{"formula": "Cs2GeTe4", "sg": "Pnma", "xc": "r2SCAN+rVV10", "volume [Å3/atom]": 39.6}
{"formula": "LiCe2AgO2Te2", "sg": "P-4m2", "xc": "r²SCAN", "volume [Å3/atom]": 21.6}
{"formula": "triclinic As2CoCu2O8", "sg": "No. 2", "xc": "r2SCAN+U", "volume [Å3/atom]": 11.9}
{"formula": "trigonal BaIrO6Sb", "sg": "No. 149", "xc": "r²SCAN", "volume [Å3/atom]": 15.6}
{"formula": "trigonal Ag3La2Mg", "sg": "No. 164", "xc": "r²SCAN", "volume [Å3/atom]": 25.1}
{"formula": "tetragonal Ga2MnNb", "sg": "No. 123", "xc": "r²SCAN", "volume [Å3/atom]": 15.4}
{"formula": "lanthanum dititanate pyrochlore", "measured": "La2Ti2O7 (P21): volume = 12.65 Å³/atom (diffraction)", "xc": "r²SCAN", "volume [Å3/atom]": 12.9}
{"formula": "SrAlNbO5", "sg": "C2/c", "xc": "r²SCAN", "volume [Å3/atom]": 13.3}